First-principles data

compound  space group  system  method  remark  bulk modulus [GPa]  expt.
SiC  P3m1  -  SevenNet-l3i5 (machine-learned potential)  -  171  SiC (phase not stated): bulk modulus 220 GPa (approximate)
InScO3  C2/m  -  SevenNet-0+D3(BJ) (machine-learned potential)  -  137  -
wurtzite BeTe  -  -  DFT-PBE  doubtful: the cell isn't fully relaxed  120  BeTe (zinc blende (B3), F-43m): bulk modulus 66.8 GPa (powder, 300 K)
TiHfSr2O6  Amm2  initial space group Amm2  DFT-PBEsol  -  147  -
HfFe2BaO6  R3  -  PET-OMat-S+D3(BJ) (machine-learned potential)  -  128  -
SnAuAg  I4/mmm  -  MACE-MPA-0 (machine-learned potential)  -  66  -
NiCoMo  P3m1  -  PET-OMat-S (machine-learned potential)  -  194  -
TaFeO2Se2  P2/m  -  PET-OMat-S (machine-learned potential)  -  102  -
W3TaS7Se  P3m1  -  GFN1-xTB (tight binding)  -  62  -
bct C  I4/mmm  -  DFT-PBE  -  386  C (cubic, Fd-3m): bulk modulus 442 GPa (298 K)
CoVSi  F-43m  -  DFT-PBEsol  -  208  -
Sr  C2/m  -  DFT-PBEsol  doubtful: differences from other cells or methods may come from unequal k-meshes, smearings or other settings  13  Sr (Fm-3m): bulk modulus 12 GPa
Ga5N4As  I-4m2  -  PET-MAD-S 1.6 (machine-learned potential)  -  149  -
Mg3Bi2  Pn-3m  -  SevenNet-0 (machine-learned potential)  -  24  Mg3Bi2 (trigonal CaAl2Si2-type, P-3m1): bulk modulus 37 GPa (300 K, equation of state fit to powder XRD)
ordered ZnSe0.5Te0.5  P3m1  -  Stillinger-Weber (force field)  -  78  -
HfV3C4  C2/m  -  GFN1-xTB (tight binding)  -  209  -